First-principles data

PET-OMAD-S (machine-learned potential) run on rock-salt sodium bromide finished: polycrystalline shear modulus in the Voigt-Reuss-Hill approximation = 12.31 GPa, E_VRH = 30.83 GPa, single-crystal elastic constant C11 = 44.69 GPa, single-crystal elastic constant C12 = 8.74 GPa, single-crystal elastic constant C44 = 9.52 GPa, Poisson's ratio (Hill) = 0.252; vs experimental value: shear modulus = 11.6 GPa, Young's modulus = 29 GPa, C11 = 39.65 GPa (300 K), C12 = 10.29 GPa (300 K), C44 = 9.98 GPa (cubic, single crystal, 300 K), Poisson's ratio = 0.264 (rock salt, 295 K, Hill average of single-crystal elastic constants, ultrasonic pulse)